We ran DFT-HSE06 on CuIn2PSe2 (space group I-4m2) and found that its theoretical electronic band gap is 0.8 eV.

When rubidium lutetium cadmium selenide (RbLuCdSe3) (space group Cmcm) is calculated with r2SCAN+rVV10, the theoretical electronic band gap is 2.6 eV.

When Y2Ta2C3 (space group C2/m) is calculated with DFT-r2SCAN, the theoretical electronic band gap is 0.0 eV.

We ran DFT-r2SCAN on orthorhombic Zr<sub>3</sub>Ir<sub>2</sub>CuGa<sub>2</sub>Al (space group Amm2) and found that its theoretical electronic band gap is 0.0 eV.

When monoclinic CoP<sub>4</sub>O<sub>11</sub> (space group P2<sub>1</sub>/c) is calculated with DFT-HSE06, the theoretical electronic band gap is 5.1 eV.

When orthorhombic MnP<sub>4</sub>O<sub>12</sub> (space group Pbcn) is calculated with DFT-HSE06, the theoretical electronic band gap is 3.1 eV.

When tetragonal La<sub>3</sub>In (space group I4/mmm) is calculated with DFT-r2SCAN, the theoretical electronic band gap is 0.0 eV. When La3In (Pm-3m) is measured, the band gap is 0 eV (a metal, no gap).

We ran DFT-r2SCAN on tetragonal FeNi<sub>9</sub>Al<sub>2</sub> (space group P4/mmm) and found that its theoretical electronic band gap is 0.0 eV.